Comparing methods with experiment: volume

CaZn(AsO4)(OH) (P212121)
- calculated, DFT-r2SCAN: 11.13 Å³/atom
- calculated, r2SCAN+rVV10: 10.98 Å³/atom
- expt.: 11.19 Å³/atom (diffraction)
- expt.: 11.15 Å³/atom (diffraction)

Ca2B2O5 (P21/c)
- calculated, DFT-r2SCAN: 12.01 Å³/atom
- expt.: 11.98 Å³/atom (diffraction)
- expt.: 11.91 Å³/atom (293 K, diffraction)
- expt.: 12.04 Å³/atom (diffraction)

Ti2O3 (R-3c)
- calculated, PET-OMat-S (machine-learned potential): 10.59 Å³/atom
- calculated, SevenNet-l3i5 (machine-learned potential): 10.55 Å³/atom
- calculated, DFT-r2SCAN: 10.31 Å³/atom
- calculated, PW91: 10.52 Å³/atom
- calculated, PET-OMAD-S (machine-learned potential): 10.16 Å³/atom
- calculated, PBEsol+D3(BJ): 9.987 Å³/atom
- calculated, GFN1-xTB (tight binding): 9.47 Å³/atom
- calculated, DFT (LDA): 9.935 Å³/atom
- expt.: 10.53 Å³/atom (diffraction)
- expt.: 10.44 Å³/atom (diffraction)

C6H12O6 (P21)
- calculated, r2SCAN+rVV10: 7.36 Å³/atom
- expt.: 7.78 Å³/atom (293 K, diffraction)